Simulation summary

## half-Heusler MgPtSb
PBE results
mean density of states in a window of roughly ±0.2 eV centred on EF: 0.428 states/eV per atom
avg. Fermi velocity vF: 7.731 10⁵ m/s
free-carrier plasma energy averaged over all directions: 5.931 eV
orientationally averaged ρλ figure of merit: 11.99 10⁻¹⁶ Ω m²

## orthorhombic Hf4ZrC2N3 [#44], under biaxial strain of -1% in the (001) plane
PBE results
distance from Zr to its farthest first-shell neighbor: 2.368 Å
lattice strain Δd/d0 of the (001) planes: 0.576 %

## monoclinic Ta3VN4O4 [#8], uniaxial strain ε = +3% along [010]
SevenNet-l3i5+D3(BJ) (machine-learned potential) results
strain energy Es: 9.123 meV per atom
uniaxial stress σ (positive in tension): 7.399 GPa

## HfZr2N3 [P-3m1], -0.5% uniaxial strain along [11-20]
PBE results
volume: 11.9 Å³/atom

## cubic Li2PdIn [#216], cell parameters taken from Li2PdAl
PET-MAD-S 1.6 (machine-learned potential) results
lowest optical-branch frequency at the BZ center (negative for an imaginary mode): 183.0 cm-1

## cubic RbW2O6 [#227], under biaxial strain of -1.6% in the (001) plane
LDA results
remark: doubtful: the average over energy may be far from the value at the Fermi level itself, and can even change the other way
mean density of states in a window of roughly ±0.4 eV centred on EF: 0.501 states/eV per atom

## tetragonal MoVAl [#107]
PET-OMat-S (machine-learned potential) results
lowest optical-branch frequency at the BZ center (negative for an imaginary mode): 191.5 cm-1

## hexagonal LaCl3 [P63/m]
r2SCAN+D3(BJ) results
remark: doubtful
reciprocal of the direction-averaged inverse hole effective mass: 1.689 m_0

## SnSi3O8 [Cmmm], +1.12% shear strain between [010] and [001]
GLLB-SC results
reciprocal of the direction-averaged inverse hole effective mass: 1.863 m_0

## Mn2SeTe [P2/m]
PBE results
maximum local spin moment: 4.066 μB

## trigonal ordered Cd0.5Zn0.5O [#156], at 10 GPa
PET-OMat-S+D3(BJ) (machine-learned potential) results
lowest optical-branch frequency at the BZ center (negative for an imaginary mode): 44.85 cm-1

## cubic ordered Cd0.75Hg0.25Se [#215]
PBEsol results
polycrystalline longitudinal sound velocity: 3.409 km s⁻¹
isotropic aggregate VS: 1.557 km s⁻¹
elastic Debye temperature θD: 171.5 K

## Ge2PBr, 2D sheet, +1.2% uniaxial strain along the shortest lattice vector
PBE results
conduction band minimum below the vacuum level: 4.48 eV

## GaAs
PBE results
remark: doubtful: the gap is so narrow that the bands may be crossed or inverted
theoretical energy gap: 0.13 eV
lab value: band gap 1.42 eV (zincblende, 298 K)

## TaNb3C4 [Pmmm], -1.5% uniaxial strain along [001]
r2SCAN results
theoretical energy gap: 0.00 eV

## tetragonal Ge2SnMgO4 [#99], at 3 GPa
GW (G0W0 from PBE) results
theoretical energy gap: 2.17 eV

## tetragonal ordered Ge0.9Si0.1 [#119], +3.38% [001]/[110] shear strain
PBE results
strain energy Es: 4.678 meV per atom
stress in shear: 1.868 GPa

## trigonal HfVN2 [#164]
PBE results
density ρ: 9.979 g/cm³
average nearest-neighbor distance ⟨dNN⟩: 2.183 Å
unit-cell parameter a: 3.012 Å
c-axis lattice parameter: 5.452 Å
average nearest-neighbor distance at the 6-coordinate V site: 2.156 Å

## GaAl3As4 [Cm], +3% shear strain between [001] and [010]
PET-MAD-S 1.6 (machine-learned potential) results
strain energy Es: 2.450 meV per atom
stress in shear: 1.186 GPa

## trigonal SbBP2 [#156]
LDA results
volume: 16.9 Å³/atom

## GeTe, 2D sheet, in-plane strain: +2%, biaxial
r2SCAN results
average nearest-neighbor distance ⟨dNN⟩: 2.712 Å
thickness between the outermost atoms: 2.847 Å
shortest Te–neighbor distance in the first coordination shell: 2.712 Å
distance from Te to its farthest first-shell neighbor: 3.476 Å

## AlCu [Pm-3m], started as P4/mmm
WC results
formation energy: -0.18 eV per atom
lab value: AlCu (C2/m): formation enthalpy -9.5 kcal/mol, or -0.206 eV/atom (298 K)

## SrCdH4 [Cmc21], at 2 GPa
PBE results
volume: 12.7 Å³/atom

## t-ZrO2
r2SCAN results
remark: without LO-TO splitting
highest-frequency Γ mode without LO–TO splitting: 648 cm-1
lab value: highest zone-centre phonon 648 cm⁻¹ (tetragonal, powder, Raman spectroscopy)